DFT results

When ordered HgS<sub>0.25</sub>Se<sub>0.75</sub> (Cm, No. 8) is calculated with DFT (LDA), the bulk modulus is 58 GPa. We ran DFT (r2SCAN) on Mg3SSe2 (I-4m2) and found that its bulk modulus is 54 GPa. We ran MACE-MPA-0 (machine-learned potential) on In (I4/mmm) (remark: doubtful) and found that its bulk modulus is 29 GPa. Measurements on it find a bulk modulus of 41.1 GPa (300 K). When SnSi<sub>5</sub>C<sub>6</sub> (Pm, No. 6) is calculated with MACE-MPA-0 (machine-learned potential), the bulk modulus is 191 GPa. When ordered W<sub>0.5</sub>Mo<sub>0.5</sub>N (P3m1, No. 156) is calculated with PET-OMat-S (machine-learned potential), the bulk modulus is 368 GPa. When AgSe (F-43m) is calculated with DFT (r2SCAN), the bulk modulus is 57 GPa. We ran CHGNet 0.3.0 (machine-learned potential) on rock-salt ZrN (Fm-3m) and found that its bulk modulus is 220 GPa. Experiment gives it a bulk modulus of 248 GPa. We ran SevenNet-l3i5 (machine-learned potential) on Hg<sub>2</sub>Cd<sub>2</sub>S<sub>3</sub>Se (Cm, No. 8) and found that its bulk modulus is 50 GPa. When Lu2In3Ga3 (Pmm2) is calculated with PET-OMAD-S (machine-learned potential), the bulk modulus is 65 GPa. We ran DFT (PBEsol) on Si and found that its bulk modulus is 94 GPa. When Si (Fd-3m) is measured, the bulk modulus is 99 GPa (diamond). We ran PET-MAD-S 1.6 (machine-learned potential) on HfZrSiN (R3m, No. 160) and found that its bulk modulus is 163 GPa. When AlNi<sub>2</sub>Ti (Fm-3m, No. 225) is calculated with EAM (force field), the bulk modulus is 106 GPa. We ran DFT (PBE) on BeCo<sub>2</sub>Ti (Fm-3m, No. 225) and found that its bulk modulus is 192 GPa. When CdSnAl4O8 (F-43m) is calculated with SevenNet-l3i5 (machine-learned potential), the bulk modulus is 166 GPa. When InGaSeTe (P-6m2) is calculated with PET-MAD-S 1.6+D3(BJ) (machine-learned potential), the bulk modulus is 27 GPa. When Li7Ge2 (Cmmm) is calculated with PET-OMAD-S (machine-learned potential), the bulk modulus is 31 GPa.